First-principles data

Crystal	Space group	System	Theory	Remark	V/N [Å3/atom]	measured
C9H10N2	#4	-	r2SCAN+D3(BJ)	-	9	volume 9.33 Å³/atom (153 K, diffraction)
Ga2MgTe4	#97	P = 2 GPa	PBEsol	-	27	-
AlInNb4C2	#187	-	r2SCAN	-	15	-
BiInHg2Sr	#12	biaxial ε_∥ = -1%, (010) plane	MACE-MPA-0 (machine-learned potential)	-	30	-
Al3NiY	#62	-	r2SCAN	-	17	-
Ag3Ni5	#65	-	HSE06	doubtful	14	-
Rb3SeO4F	I4/mcm	-	SevenNet-0 (machine-learned potential)	-	20	-
Pt2NiPbO6	#65	-	MACE-MPA-0 (machine-learned potential)	-	13	-